chalcopyrite BCuS<sub>2</sub> by r2SCAN → cell parameter a 4.988 Å, unit-cell edge length c 9.040 Å [lab value: a = 5.044, c = 8.947 Å (powder X-ray diffraction)]
ScAsSe [Pnma], (001) surface, 13.6 Å film by HSE06 → IP 5.00 eV